According to r2SCAN meta-GGA, the Y-Zn-Al-Ga compound Y<sub>6</sub>Zn<sub>4</sub>AlGa [C2/m] has a lattice parameter a of 15.18 Å, a lattice parameter b of 5.047 Å, a lattice constant c of 8.755 Å, a mass per unit volume of 5.402 g/cc, an average nearest-neighbor distance ⟨d<sub>NN</sub>⟩ of 3.051 Å and a β (conventional cell) of 125.2 degrees.
At the r2SCAN meta-GGA level, the Ca-Mg-Zn-Al compound CaMgZn<sub>2</sub>Al [I-4m2] (biaxially strained by -1.5% in the (001) plane) shows a mean atomic volume of 20.3 A^3/atom.
At the rSCAN level, Hf<sub>2</sub>MoSi<sub>6</sub> (hafnium molybdenum silicide) [C222] shows a heat of formation of -0.44 eV/atom.
At the GGA-PBEsol level, the La-Ga compound La<sub>3</sub>Ga<sub>2</sub> [I4/mmm] (constrained to the La<sub>3</sub>Cd<sub>2</sub> lattice) shows a lowest ω<sub>opt</sub>(Γ) (< 0 if imaginary) of 41.60 cm⁻¹.
At the r2SCAN meta-GGA level, SrSc<sub>2</sub>ZrO<sub>6</sub> (strontium scandium zirconium oxide) [P-3m1] (remark: doubtful: two programs disagree under PBEsol) shows an overall Grueneisen parameter (T = 300 K) of 1.553.
At the optB88-vdW level, Ag<sub>2</sub>TeI<sub>6</sub> [R-3] shows a mean atomic volume of 37.5 A^3/atom.
At the LDA+U level, the Y-Lu-Au-Zn compound Y<sub>2</sub>LuAuZn<sub>2</sub> [P-3m1] shows a mean atomic volume of 20.8 A^3/atom.
At the GGA-PBEsol level, ScIn2N3 [P-3m1] (-0.75% biaxial strain in the (0001) plane) (remark: doubtful) shows an orientationally averaged electronic relative permittivity ε<sub>r</sub>,∞ of 9.473 and a direction-averaged n(0) of 3.078.
According to HSE06 hybrid DFT, RbScS<sub>2</sub> (rubidium scandium sulfide) [P6<sub>3</sub>/mmc] (constrained to the CsScS<sub>2</sub> lattice) has a theoretical band gap of 2.84 eV.
According to r2SCAN+SOC, Sr<sub>2</sub>NbO<sub>4</sub> (strontium niobium oxide) [I4/mmm] (+2% uniaxial strain parallel to [110]) has a theoretical band gap of 0.00 eV.
At the RPA@r2SCAN level, δ-SnAu shows a heat of formation of -0.12 eV/atom. When it is measured, the formation enthalpy is -30.51 kJ/mol (273 K, liquid-metal solution calorimetry).
At the HSE06 hybrid DFT level, LaYPd2O5 [Pm] shows a theoretical band gap of 2.91 eV.
According to DFT-LDA, Hg2Zn2Se3Te [P-4m2] has a lowest ω<sub>opt</sub>(Γ) (< 0 if imaginary) of 14.95 cm⁻¹.
According to HSE06 hybrid DFT, silica [P6<sub>3</sub>22] (+0.8% uniaxial strain parallel to [0001]) has an average transverse strain of -0.294 %.
According to r2SCAN meta-GGA, SrBa<sub>3</sub>Ge<sub>2</sub>Te<sub>8</sub> [Pm] has a lowest ω<sub>opt</sub>(Γ) (< 0 if imaginary) of -33.90 cm⁻¹.
According to r2SCANh, Al4NP2As [Pm] has a theoretical smallest valence-to-conduction band gap at the same k-point of 0.700 eV.
At the rMS-RPBEl level, ScPdCuGe<sub>2</sub> (scandium palladium copper germanide) [I-4m2] (biaxially strained by -1.2% in the (001) plane) shows a theoretical band gap of 0.00 eV.
At the N12-SX level, ZnV2O6 [C2] (+3.6% shear strain between [010] and [001]) shows a theoretical band gap of 4.05 eV. As measured, unstrained ZnV2O6 (C2/m) has a band gap of 2.09 eV (powder, diffuse reflectance).
According to BLYP, Y<sub>2</sub>InSe (yttrium indium selenide) [R-3m] has a mean density of states in a window of roughly ±0.2 eV centred on E<sub>F</sub> of 0.467 states/eV per atom and an average electron speed at the Fermi level of 4.737 10⁵ m/s.
According to HSE06+BSE, AlLi<sub>2</sub>O<sub>2</sub>F [P-3m1] has an E<sub>B</sub> of the lowest-lying direct exciton of 0.928 eV, an energy of the first bright exciton of 7.857 eV and a BSE refractive index at 589 nm of 1.697.
According to PBEsol+D3(BJ), Zn2AlNO2 [Cmc21] has a heat of formation of -1.53 eV/atom.
At the MS1 level, ordered Sc<sub>0.75</sub>Ga<sub>0.25</sub>N [Cmmm] shows a theoretical band gap of 1.04 eV.
According to PBEsol+D3, ordered MgSe<sub>0.2</sub>Te<sub>0.8</sub> [I-4m2] has a theoretical band gap of 2.37 eV.
At the DSH level, ZnTe [F-43m] (+2.25% biaxial strain in the (111) plane) shows a theoretical band gap of 2.14 eV. In experiments on unstrained ZnTe (zincblende, F-43m), the band gap is 2.3 eV.
At the r2SCAN meta-GGA level, BaSr<sub>2</sub>O<sub>3</sub> (barium strontium oxide) [P-3m1] shows an arithmetic mean of the Voigt and Reuss shear moduli of 50.50 GPa, a Hill-averaged Young's modulus of 126.8 GPa, a second-order elastic constant C<sub>11</sub> of 150.4 GPa, a second-order elastic constant C<sub>12</sub> of 51.53 GPa and a second-order elastic constant C<sub>13</sub> of 55.44 GPa.
At the HSE06 hybrid DFT level, wurtzite boron phosphide (ε = +1.6% along [11-20], all other strain components zero) shows a theoretical smallest valence-to-conduction band gap at the same k-point of 3.459 eV. Experiment gives BP (F-43m) a smallest direct gap of 4.25 eV (film, photo- and electroreflectance).
According to r2SCAN+rVV10, ScPdCu2Ni2 [Imm2] has a heat of formation of -0.37 eV/atom.
At the PET-OMat-S (machine-learned potential) level, Zn<sub>3</sub>Mg<sub>2</sub>S<sub>3</sub>Te<sub>2</sub> [R3m] (ε = +2% along [1-100], all other strain components zero) (remark: without LO-TO splitting) shows an ω<sub>max</sub>(Γ) of 342 cm⁻¹.
According to r2SCAN meta-GGA, TaMoInC [P-6m2] has a basal-plane ρ<sub>e</sub>-ph at 300 K of 28.02 μΩ·cm, a c-axis resistivity due to electron-phonon scattering at 300 K of 193.9 μΩ·cm, an electron-phonon mass enhancement parameter λ of 0.615 and an electron MFP at 300 K of 3.802 nm.
At the GGA-PBEsol level, Ti<sub>4</sub>FeS<sub>4</sub> (titanium iron sulfide) [I4/m] shows a ν<sub>VRH</sub> of 0.260, a polycrystalline longitudinal sound velocity of 6.704 km/s, a speed of sound (shear waves, polycrystal) of 3.821 km/s and a θ<sub>D</sub> from elastic constants of 511.3 K.
According to GGA-PBEsol, barium aluminate [C2] (-2.4% uniaxial strain parallel to [001]) has a lowest ω<sub>opt</sub>(Γ) (< 0 if imaginary) of 58.77 cm⁻¹, an orientationally averaged electronic relative permittivity ε<sub>r</sub>,∞ of 3.076 and a direction-averaged n(0) of 1.754. In the lab, unstrained BaAl2O4 (P63) shows a refractive index of 1.683 (at 589 nm).
According to DFT-LDA, Ta<sub>4</sub>Ti<sub>2</sub>C<sub>3</sub> (tantalum titanium carbide) [P31m] has a mean density of states in a window of roughly ±0.2 eV centred on E<sub>F</sub> of 0.824 states/eV per atom.